Computed values

| compound | symmetry | functional | volume [Å³ per atom] | expt. |
|---|---|---|---|---|
| Pb2Rh | I4/mcm | DFT-r2SCAN | 22.1 | volume 21.64 Å³/atom (diffraction) |
| C15 CaPt2 | Fd-3m | DFT-r2SCAN | 18.7 | - |